monoclinic RuPtNi2Ge4 [No. 6] | PET-OMat-S (machine-learned potential) | mean atomic volume 14.8 A^3/atom
tetragonal Ti2Ru4NiAl3 [No. 99] | PET-OMat-S (machine-learned potential) | mean atomic volume 13.8 A^3/atom
trigonal Hg2AsBr [No. 156] | PBEsol (remark: doubtful) | mean atomic volume 31.4 A^3/atom
SnGe [R3m], -1.6% biaxial strain in the (0001) plane | PBEsol | mean atomic volume 28.1 A^3/atom
hexagonal CaGa2 [No. 191] | SevenNet-0 (machine-learned potential) | mean atomic volume 22.9 A^3/atom
Ca2ScMnBi4 [P-4m2] | PET-OMat-S (machine-learned potential) | mean atomic volume 29.1 A^3/atom
monoclinic GeSi2O6 [No. 5], (010) biaxial strain, ε = +3.6% | PBE | mean atomic volume 14.5 A^3/atom
Ga4Sb3P [P-43m] | WC | mean atomic volume 26.8 A^3/atom
Ti3Al [P63/mmc] | PET-OMat-S (machine-learned potential) | mean atomic volume 16.7 A^3/atom; vs experiment: volume 16.72 Å³/atom (300 K, diffraction)
SiO2 [P6222], +1.5% biaxial strain in the (11-20) plane | PET-OMAD-S (machine-learned potential) | mean atomic volume 14.1 A^3/atom; vs experiment: unstrained SiO2 (P6222): volume 13.23 Å³/atom (diffraction)
monoclinic TaNbN2 [No. 10], pressure: 3 GPa | LAK | mean atomic volume 11.2 A^3/atom
monoclinic Cr2WMoN4 [No. 8], (100) biaxial strain, ε = -2.4% | PBE | mean atomic volume 8.9 A^3/atom